crystal; space group; case; theory; result; measured
RbKAu2SeS; Amm2; +1% biaxial strain in the (001) plane; r²SCAN; "a-axis lattice constant 6.788 Å; lattice constant b 6.678 Å; c-axis length 8.144 Å; density 5.663 g/cc; average distance from each atom to its closest neighbor 2.695 Å; shortest bond length from S to its first coordination sphere 2.318 Å"; -
In3Al2Sb2As3; R3m; -2% uniaxial strain along [1-100]; r²SCAN; "a-axis lattice constant 4.275 Å; c-axis length 53.34 Å; density 5.045 g/cc; average distance from each atom to its closest neighbor 2.584 Å; shortest bond length from Sb to its first coordination sphere 2.639 Å; longest Sb–X distance (X = first-shell neighbor) 2.832 Å"; -
CuSnS3; R-3; -2.25% uniaxial strain along [0001]; r2SCAN+D3(BJ); "a-axis lattice constant 6.239 Å; c-axis length 18.13 Å; density 4.539 g/cc; average distance from each atom to its closest neighbor 2.257 Å; shortest bond length from Sn to its first coordination sphere 2.556 Å; longest Sn–X distance (X = first-shell neighbor) 2.562 Å"; -
β-Lu2Si2O7; -; +1.5% biaxial strain in the (100) plane; r²SCAN; "a-axis lattice constant 6.693 Å; lattice constant b 8.963 Å; c-axis length 4.798 Å; density 6.131 g/cc; average distance from each atom to its closest neighbor 1.738 Å; shortest bond length from Si to its first coordination sphere 1.626 Å"; "Lu2Si2O7 (C2/m): a = 6.762, b = 8.835, c = 4.711 Å (293 K, X-ray diffraction, on the paper's own axes); unstrained Lu2Si2O7 (thortveitite type, monoclinic, C2/m): density 6.23 g/cm³"
RuGa2; Fddd; -; r²SCAN; "a-axis lattice constant 4.728 Å; lattice constant b 8.189 Å; c-axis length 8.684 Å; density 9.503 g/cc; average distance from each atom to its closest neighbor 2.558 Å; shortest bond length from Ga to its first coordination sphere 2.558 Å"; a = 8.19, c = 8.712 Å (orthorhombic TiSi2 type, ceramic, powder XRD, on the paper's own axes)
InGa5AlSb7; R3m; -; r²SCAN; "a-axis lattice constant 4.386 Å; c-axis length 75.17 Å; density 5.342 g/cc; average distance from each atom to its closest neighbor 2.667 Å"; -
LaRu2SiAs; I4mm; +1% biaxial strain in the (001) plane; r²SCAN; "a-axis lattice constant 4.264 Å; c-axis length 10.12 Å; density 8.019 g/cc; average distance from each atom to its closest neighbor 2.578 Å; shortest bond length from Si to its first coordination sphere 2.381 Å; longest Si–X distance (X = first-shell neighbor) 2.381 Å"; -
B4P3Sb; Amm2; -0.75% uniaxial strain along [100]; r²SCAN; "a-axis lattice constant 3.306 Å; lattice constant b 6.685 Å; c-axis length 9.486 Å; density 4.086 g/cc; average distance from each atom to its closest neighbor 1.989 Å; shortest bond length from B to its first coordination sphere 1.923 Å"; -
TiSnO4; I-4m2; +3% biaxial strain in the (001) plane; r²SCAN; "a-axis lattice constant 3.977 Å; c-axis length 9.858 Å; density 4.912 g/cc; average distance from each atom to its closest neighbor 1.999 Å; shortest bond length from Sn to its first coordination sphere 2.050 Å; longest Sn–X distance (X = first-shell neighbor) 2.081 Å"; -
IrZnIn2; P63/mmc; -; r²SCAN; "a-axis lattice constant 4.442 Å; c-axis length 8.608 Å; density 11.00 g/cc; average distance from each atom to its closest neighbor 2.711 Å"; -
K2TlVSe4; I-42m; -; r²SCAN; "a-axis lattice constant 7.942 Å; c-axis length 7.767 Å; density 4.403 g/cc; average distance from each atom to its closest neighbor 2.638 Å; shortest bond length from K to its first coordination sphere 3.279 Å; longest K–X distance (X = first-shell neighbor) 3.279 Å"; -
CdSnS2; C2/m; +2.4% biaxial strain in the (001) plane; r²SCAN; "a-axis lattice constant 13.49 Å; lattice constant b 4.088 Å; c-axis length 6.779 Å; density 5.319 g/cc; average distance from each atom to its closest neighbor 2.751 Å; shortest bond length from Sn to its first coordination sphere 2.782 Å"; -
Ti2RuB2; P4/mbm; -; r²SCAN; "a-axis lattice constant 5.848 Å; c-axis length 3.181 Å; density 6.668 g/cc; average distance from each atom to its closest neighbor 2.136 Å"; -
CsKZrF6; P312; -; r²SCAN; "a-axis lattice constant 6.448 Å; density 3.005 g/cc; average distance from each atom to its closest neighbor 2.200 Å"; -
SrGeN2; I-42d; -; r²SCAN; "a-axis lattice constant 5.647 Å; c-axis length 7.190 Å; density 5.455 g/cc; average distance from each atom to its closest neighbor 2.054 Å; average distance from Ge to its 4 nearest neighbors 1.876 Å"; -
wurtz-kesterite Cu2ZnSiS4; -; -1.2% biaxial strain in the (100) plane; r²SCAN; "a-axis lattice constant 6.113 Å; lattice constant b 6.293 Å; c-axis length 9.458 Å; density 4.091 g/cc; average distance from each atom to its closest neighbor 2.194 Å; shortest bond length from Cu to its first coordination sphere 2.266 Å"; "Cu2ZnSiS4 (Pc): a = 6.134 Å (synchrotron powder X-ray diffraction, on the paper's own axes); unstrained Cu2ZnSiS4 (α, orthorhombic): density 3.94 g/cm³ (experimental density)"
Ca2SnO4; Pbam; -; HSE06; "a-axis lattice constant 5.737 Å; lattice constant b 9.741 Å; c-axis length 3.260 Å; density 4.792 g/cc; average distance from each atom to its closest neighbor 2.149 Å; shortest bond length from Ca to its first coordination sphere 2.351 Å"; a = 5.754, b = 9.702, c = 3.266 Å (diffraction, on the paper's own axes)
Zn3CoN; P4/mmm; -2% uniaxial strain along [001]; r²SCAN; "a-axis lattice constant 4.173 Å; c-axis length 3.555 Å; density 7.217 g/cc; average distance from each atom to its closest neighbor 2.094 Å; shortest bond length from Co to its first coordination sphere 1.777 Å; longest Co–X distance (X = first-shell neighbor) 1.777 Å"; -
HfZr2SiC4; P3m1; -; r²SCAN; "a-axis lattice constant 3.461 Å; c-axis length 11.44 Å; density 6.119 g/cc; average distance from each atom to its closest neighbor 2.074 Å; shortest bond length from Si to its first coordination sphere 1.890 Å; longest Si–X distance (X = first-shell neighbor) 2.078 Å"; -
ZnAl2Te4; P-42m; -; r²SCAN; "a-axis lattice constant 5.943 Å; c-axis length 6.100 Å; density 4.853 g/cc; average distance from each atom to its closest neighbor 2.647 Å"; ZnAl2Te4 (defect chalcopyrite, I-4): density 4.95 g/cm³ (structure assignment uncertain)
ScAgCr2O8; I-4m2; at 5 GPa; HSE06; "a-axis lattice constant 6.911 Å; c-axis length 6.001 Å; density 4.458 g/cc; average distance from each atom to its closest neighbor 1.726 Å; shortest bond length from Ag to its first coordination sphere 2.267 Å; longest Ag–X distance (X = first-shell neighbor) 2.509 Å"; -
MgCu4P2; P4_2/mnm; -; r²SCAN; "a-axis lattice constant 7.116 Å; c-axis length 3.744 Å; density 5.963 g/cc; average distance from each atom to its closest neighbor 2.344 Å; shortest bond length from Mg to its first coordination sphere 2.740 Å; longest Mg–X distance (X = first-shell neighbor) 3.254 Å"; -
RbHS; Cmcm; -1% biaxial strain in the (001) plane; r²SCAN; "a-axis lattice constant 4.913 Å; lattice constant b 7.134 Å; c-axis length 8.779 Å; density 2.559 g/cc; average distance from each atom to its closest neighbor 2.003 Å; shortest bond length from S to its first coordination sphere 1.347 Å"; -
Na3HgF6; R3; -; r²SCAN; "a-axis lattice constant 5.732 Å; c-axis length 15.04 Å; density 4.465 g/cc; average distance from each atom to its closest neighbor 2.207 Å"; -